Crystal & Space group & Case & Theory & Remark & Result & experiment \\
\hline
Ga2O3 (gallium oxide) & R-3, no. 148 & - & r²SCAN+D4 & - & average volume per atom 10.0 Å3/atom & Ga2O3 (C2/m): volume 10.44 Å³/atom (273 K, diffraction) \\
ordered Ga0.625Al0.375As & P3m1, no. 156 & As_{Al}⁰ (site 3 of 3), calculated in a cell of 48 atoms & PBEsol & doubtful & theoretical maximum gap around the Fermi energy 0.231 eV & - \\
ordered ZrTa0.5Nb0.5N2 & Pmm2, no. 25 & - & PET-OMAD-S (machine-learned potential) & - & modulus of rigidity (Hill average) 149.1 GPa; aggregate Young's modulus Y (VRH) 377.1 GPa; Poisson's ratio (Hill) 0.265 & - \\
Fe3Co2 & Fmmm, no. 69 & - & EAM (force field) & - & wavenumber of the lowest-lying optical phonon at the Brillouin zone centre (negative if imaginary) 53.01 cm-1 & - \\
BaPtP & P213 & neutral Pt vacancy, 24-atom cell, from the pure elements & r2SCAN & - & defect formation enthalpy ΔHf 1.93 eV & - \\
ferroelectric LiTaO3 & R3c & (11-20) surface, 7.7 Å film & PBE & doubtful: it includes the strain energy of another functional's geometry & surface energy σ 1.28 J m⁻² & - \\
(11-20)-oriented PdInSn surface & P3m1, no. 156 & 6.8 Å thick film & revPBE & doubtful & electronic DOS in a window of about ±0.2 eV centered on the Fermi energy 0.478 states/eV per atom & - \\
(100)-oriented PtNi2Al3 surface & Cmmm, no. 65 & 8.3 Å thick film & PBEsol & - & avg. NN distance rNN 2.467 Å; distance between the top and bottom atomic planes of the slab 6.312 Å; minimum atomic pair distance r_min 2.401 Å & - \\
Ta2W & P4/mmm, no. 123 & V_{Ta}⁰ (next to 8 W), calculated in a cell of 24 atoms & r2SCAN & - & electronic DOS in a window of about ±0.4 eV centered on the Fermi energy 0.981 states/eV per atom & - \\
ordered In0.75Al0.25N & Pm, no. 6 & V_{N}⁰ (site 3 of 4), calculated in a cell of 32 atoms & PBE & - & maximum displacement of a host atom from its unrelaxed position 0.343 Å & - \\
LaYAl2O6 & R32, no. 155 & - & PBEsol & doubtful: the cell and its end members may not have kept one structure & mixing enthalpy with respect to R-3c LaAlO3 and R-3c YAlO3 15.29 meV atom⁻¹ & - \\
(11-20)-oriented 211 MAX phase vanadium aluminum carbide surface & - & 4.3 Å thick film & r2SCAN & doubtful: the average over energy may be far from the value at the Fermi level itself, and can even change the other way & electronic DOS in a window of about ±0.2 eV centered on the Fermi energy 0.461 states/eV per atom & - \\
ZrTi2O & Cmmm, no. 65 & - & r2SCAN & - & average volume per atom 14.8 Å3/atom & - \\
TlAlSSe & R3m & (11-20) surface, 5.5 Å film & PBEsol & - & surface energy σ 0.31 J m⁻² & - \\
ordered Hf0.5Zr0.5S2 & P-3m1, no. 164 & P_{S} (next to 3 Hf), (0001)-oriented, in-plane biaxial strain of +1.5%, 1 of 16 sites doped & PET-OMat-S+D3(BJ) (machine-learned potential) & - & substitution energy 2.79 eV & - \\
RbSn2AsBr2 & P-6m2, no. 187 & Se_{Br}, 1 in every 8 substituted & r²SCAN+rVV10 & doubtful: the moment doesn't fit the electron count, so bands are partly filled on this k-mesh & net spin magnetisation per cell 0.564 μB; largest on-site spin moment 0.055 μB & - \\
Cd3HgTe4 & P-43m & - & PBE & doubtful: it includes the strain energy of another functional's geometry & mixing enthalpy with respect to F-43m HgTe and F-43m CdTe 3.533 meV atom⁻¹ & - \\
MoNi & P4/nmm & (001) surface, 10.9 Å film & PET-OMat-S (machine-learned potential) & - & surface energy σ 3.39 J m⁻² & - \\
CoAuSi2 & Pmn21 & (100) surface, 5.2 Å film & r²SCAN+rVV10 & - & surface energy σ 1.68 J m⁻² & - \\
SiO2 (silica) & - & (001)-oriented slab, about 9 Å thick, with selenium in place of the outermost oxygen & PBE+D3 & - & E_vac − E_VBM 6.43 eV & - \\
β-silicon nitride & - & C_{N} (site 2 of 2), 1 in every 16 substituted & PBE & - & unit-cell parameter a 7.678 Å; lattice constant c 2.943 Å; ⟨d⟩ from the doped site to its 3 NNs 1.811 Å; volume change per atom 1.322 % & - \\
BeZn2S2Te & Imm2 & (010) surface, 3.9 Å film & PET-OMat-S (machine-learned potential) & - & surface energy σ 0.26 J m⁻² & - \\
(10-10)-oriented HfNbC2 surface & R-3m, no. 166 & 3.7 Å thick film & PET-OMAD-S (machine-learned potential) & - & surface energy σ 3.00 J m⁻² & - \\
MgGeTi2O6 & R3, no. 146 & - & PBE & doubtful & average electron effective mass 2.51 m_0 & - \\